According to r²SCANh, ferroelectric orthorhombic ZrO$_{2}$ has a calculated min. direct gap of 5.467 eV. When ZrO2 (monoclinic, P21/c) is measured, the smallest direct gap is 5.3 eV (electron energy loss spectroscopy).
At the optB88-vdW level, post-perovskite MgGeO$_{3}$ (+0.5% biaxial strain in the (001) plane) shows a calculated min. direct gap of 2.712 eV. In the lab, unstrained MgGeO3 (Pbca) shows an optical gap of 5.68 eV (polycrystal, 295 K, diffuse reflectance).
At the TPSS level, InGa$_{2}$P$_{2}$Sb (No. 44) (+1.5% biaxial strain in the (010) plane) (remark: doubtful: the gap is so narrow that the bands may be crossed or inverted) shows a calculated min. direct gap of 0.087 eV.
According to HSE06, a two-dimensional (2D) nanosheet of YTeCl has a calculated min. direct gap of 3.182 eV.
At the r²SCANh level, Mg$_{2}$C$_{3}$ (No. 58) (+1% biaxial strain in the (001) plane) shows a calculated min. direct gap of 3.435 eV.
At the WC level, BaPbTi$_{2}$O$_{6}$ (No. 38) (+0.8% uniaxial strain along [010]) shows a calculated min. direct gap of 2.523 eV.
According to r²SCAN, Cs$_{2}$SiF$_{6}$ (No. 225) (+1% biaxial strain in the (111) plane) has a calculated min. direct gap of 8.042 eV.
At the HSE06+D3 level, TeI$_{4}$ (No. 141) (remark: doubtful: the step to a band edge, which was taken from another method's bands, may not hold here) shows a calculated min. direct gap of 2.556 eV.